Computed values

Nb2TiC3 (space group P-3m1) was studied in DFT-PBE, where its density of states within about 0.2 eV of the Fermi energy equals 0.342 states/eV per atom. cubic ZnBa (space group Pm-3m) was studied in rSCAN, where its density of states within about 0.2 eV of the Fermi energy equals 0.752 states/eV per atom and its mean carrier speed at the Fermi energy equals 6.292 10⁵ m/s. Within DFT-PBE, tetragonal yttrium diboride (YB2) (space group I4/mmm) (on the lattice of YC2) is found to have a density of states within about 0.2 eV of the Fermi energy of 0.461 states/eV per atom and a mean carrier speed at the Fermi energy of 6.003 10⁵ m/s. rhombohedral Mo3Nb2 (space group R-3m) was studied in DFT (r2SCAN), where its density of states within about 0.2 eV of the Fermi energy equals 0.528 states/eV per atom, its Hill shear modulus equals 88.52 GPa, its Young's modulus E in the Hill approximation equals 235.6 GPa, its elastic constant C11 equals 348.8 GPa, its elastic constant C12 equals 162.9 GPa and its elastic constant C13 equals 189.9 GPa. Within vdW-DF-cx, B2 cobalt aluminide (at 15 GPa) is found to have a density of states within about 0.2 eV of the Fermi energy of 0.366 states/eV per atom, a mean carrier speed at the Fermi energy of 3.491 10⁵ m/s, a Drude plasma energy ħω_p averaged over directions of 4.208 eV and a ρ × λ (directional average) of 16.43 10⁻¹⁶ Ω m². Within DFT-PBE, hexagonal hafnium diboride (HfB2) (space group P6/mmm) (on the lattice of TiB2) is found to have a density of states within about 0.2 eV of the Fermi energy of 0.093 states/eV per atom. SrPd2Ge2 (space group I4/mmm) (on the lattice of CaPd2Ge2) was studied in SCAN, where its density of states within about 0.2 eV of the Fermi energy equals 0.517 states/eV per atom. trigonal RuTaCN (space group P3m1) was studied in DFT (LDA), where its density of states within about 0.2 eV of the Fermi energy equals 0.346 states/eV per atom and its mean carrier speed at the Fermi energy equals 5.892 10⁵ m/s. tetragonal TaTiGe2 (space group P4mm) was studied in DFT-PBE, where its density of states within about 0.2 eV of the Fermi energy equals 0.608 states/eV per atom and its mean carrier speed at the Fermi energy equals 5.059 10⁵ m/s. C15 Pt2Y (on the lattice of LaPt2) was studied in DFT-PBE, where its density of states within about 0.2 eV of the Fermi energy equals 0.588 states/eV per atom. Within DFT (r2SCAN), rock-salt TaC (space group Fm-3m) (+1% biaxial strain in the (001) plane) is found to have a density of states within about 0.2 eV of the Fermi energy of 0.310 states/eV per atom, a mean carrier speed at the Fermi energy of 9.808 10⁵ m/s, a Drude plasma energy ħω_p averaged over directions of 8.333 eV, a basal-plane Drude plasma energy ħω_p of 8.319 eV, a Drude plasma energy ħω_p along the c axis of 8.363 eV and a ρ × λ (directional average) of 7.082 10⁻¹⁶ Ω m². In experiments on unstrained TaC (Fm-3m), the plasma energy is 7.9 eV (fit to optical phase data). Within SCAN, cubic SnAgSc (space group F-43m) is found to have a density of states within about 0.2 eV of the Fermi energy of 0.106 states/eV per atom. PdTe2 (space group P-3m1) was studied in DFT-PBE, where its density of states within about 0.2 eV of the Fermi energy equals 0.500 states/eV per atom and its mean carrier speed at the Fermi energy equals 6.216 10⁵ m/s. Within DFT-PBE, Mo (space group Im-3m) (at 15 GPa) is found to have a density of states within about 0.2 eV of the Fermi energy of 0.606 states/eV per atom and a mean carrier speed at the Fermi energy of 8.254 10⁵ m/s. Within DFT-PBE, VTaB2 (space group P-6m2) (on the lattice of VTaC2) (remark: doubtful) is found to have a density of states within about 0.2 eV of the Fermi energy of 0.156 states/eV per atom. Within DFT-PBEsol, tetragonal VTiC2 (space group P4/mmm) is found to have a density of states within about 0.2 eV of the Fermi energy of 0.420 states/eV per atom, a mean carrier speed at the Fermi energy of 4.343 10⁵ m/s, a Hill shear modulus of 212.4 GPa, a Young's modulus E in the Hill approximation of 513.9 GPa, an elastic constant C11 of 565.4 GPa and an elastic constant C12 of 188.7 GPa. trigonal TiCuS2 (space group P-3m1) was studied in RPBE, where its density of states within about 0.2 eV of the Fermi energy equals 0.660 states/eV per atom and its mean carrier speed at the Fermi energy equals 3.148 10⁵ m/s. Within DFT (LDA), orthorhombic WNbSi4 (space group Cmmm) is found to have a density of states within about 0.2 eV of the Fermi energy of 0.258 states/eV per atom. Within DFT (LDA), rock salt zirconium carbide (space group Fm-3m) (+2.25% shear strain between [110] and [001]) is found to have a density of states within about 0.2 eV of the Fermi energy of 0.152 states/eV per atom, a mean carrier speed at the Fermi energy of 5.423 10⁵ m/s, an E_strain of 3.193 meV/atom and a shearing stress (τ) of 3.607 GPa. MoGeC2 (space group R3m) (on the lattice of MoSiC2) was studied in DFT-PBE, where its density of states within about 0.2 eV of the Fermi energy equals 0.342 states/eV per atom and its mean carrier speed at the Fermi energy equals 3.514 10⁵ m/s. hexagonal YTi2N (space group P6_3/mmc) was studied in DFT-PBE, where its density of states within about 0.2 eV of the Fermi energy equals 1.088 states/eV per atom. rhombohedral ZrHfC (space group R3m) (on the lattice of HfTiC) was studied in DFT (r2SCAN), where its density of states within about 0.2 eV of the Fermi energy equals 0.381 states/eV per atom and its mean carrier speed at the Fermi energy equals 4.883 10⁵ m/s. tetragonal ordered Hf0.5Zr0.5B (space group P4/mmm) was studied in DFT-PBE, where its density of states within about 0.2 eV of the Fermi energy equals 0.572 states/eV per atom and its mean carrier speed at the Fermi energy equals 6.446 10⁵ m/s. cubic GaNi (space group Pm-3m) (on the lattice of RuGa) was studied in DFT (r2SCAN), where its density of states within about 0.2 eV of the Fermi energy equals 0.481 states/eV per atom, its mean carrier speed at the Fermi energy equals 6.828 10⁵ m/s, its Hill shear modulus equals 27.57 GPa, its Young's modulus E in the Hill approximation equals 75.19 GPa, its elastic constant C11 equals 108.5 GPa and its elastic constant C12 equals 83.55 GPa.